DFT results

GeTe2 (P-3m1) | r2SCAN+rVV10 | average volume per atom 27 Å3/atom
orthorhombic intermetallic Ta<sub>5</sub>Sn (No. 65) | DFT (r2SCAN) | average volume per atom 18 Å3/atom
orthorhombic Sr<sub>5</sub>Al<sub>2</sub>F<sub>16</sub> (strontium aluminum fluoride) (No. 68) | r2SCAN+rVV10 | average volume per atom 14 Å3/atom [measured: volume 14.28 Å³/atom (diffraction)]
Sc4Ni2In5 (Pbam) | DFT (r2SCAN) | average volume per atom 20 Å3/atom